Computed values

Within DFT-r2SCAN, Cu2Sb-type MnAlGe (at 5 GPa) is found to have a volumetric strain of -3.890 %. CuAu-ordered CuAlSe2 (P-4m2) was studied in DFT-PBEsol, where its arithmetic mean of the Voigt and Reuss shear moduli equals 28.34 GPa, its Young's modulus (Voigt–Reuss–Hill average) equals 75.39 GPa, its C$_{11}$ equals 122.3 GPa, its C$_{12}$ equals 40.25 GPa and its C$_{13}$ equals 60.75 GPa. IrPdO$_4$ (Cmmm) (+2.25% biaxial strain in the (001) plane, other dimensions held) was studied in MS2, where its electronic density of states near the Fermi level (within about 0.2 eV) equals 0.348 states/eV per atom, its electron spin polarization in an energy window around E$_F$ equals -2.73 % and its largest local magnetic moment (spin contribution) equals 0.607 μ_B. Within DFT-r2SCAN, Mo$_2$IrNi (I4/mmm) is found to have a mass density of 13.24 g/cc, a mean NN distance of 2.653 Å, a length of lattice vector a of 3.751 Å, a lattice parameter c of 7.893 Å and an avg. NN distance at the Ir site (12 neighbors) of 2.699 Å. SrSiTeO$_6$ (P-6c2) was studied in MACE-MPA-0 (machine-learned potential), where its incompressibility equals 109 GPa. Within SevenNet-l3i5 (machine-learned potential), Ti2Ni3 (C2/m) (remark: without LO-TO splitting) is found to have an ω$_{max}$(Γ) of 290 1/cm. TiFe4Pd (F-43m) was studied in EAM (force field), where its frequency of the lowest Γ-point optical mode (negative values denote imaginary frequencies) equals 107.6 1/cm. Zn2SnO4 (Cmmm) was studied in DFT-HSE06, where its frequency of the lowest Γ-point optical mode (negative values denote imaginary frequencies) equals 78.86 1/cm. Within DFT-HSE06, Ga$_2$AlAsSb$_2$ (P3m1) (+2.25% uniaxial strain along [0001], other dimensions held) (remark: without LO-TO splitting) is found to have an ω$_{max}$(Γ) of 324 1/cm. beta-SrCN2 (R-3m) (+3.6% shear strain between [11-20] and [0001]) was studied in DFT-HSE06, where its calculated band-gap energy equals 4.38 eV. cotunnite-type CaH$_2$ (Pnma) was studied in TPSS, where its cell volume per atom equals 11.6 Å^3/atom. As measured, it has a volume of 12.23 Å³/atom (293 K, diffraction). Within DFT-PBEsol, CaLaIrCu (P3m1) (remark: without LO-TO splitting) is found to have an ω$_{max}$(Γ) of 222 1/cm. Within DFT-r2SCAN, CsAuCl$_6$ (R-3) (remark: without LO-TO splitting) is found to have an ω$_{max}$(Γ) of 327 1/cm. V5Ga (Cmmm) was studied in DFT-r2SCAN, where its mass density equals 6.700 g/cc, its mean NN distance equals 2.525 Å, its length of lattice vector a equals 4.256 Å, its cell parameter along the b axis equals 12.26 Å, its lattice parameter c equals 3.083 Å and its avg. NN distance at the Ga site (14 neighbors) equals 2.784 Å. MgTlBi (F-43m) was studied in TM, where its cell volume per atom equals 29.2 Å^3/atom. MgCdSSe (P3m1) (at 3 GPa) was studied in DFT-PBEsol, where its calculated minimum direct energy gap equals 1.331 eV.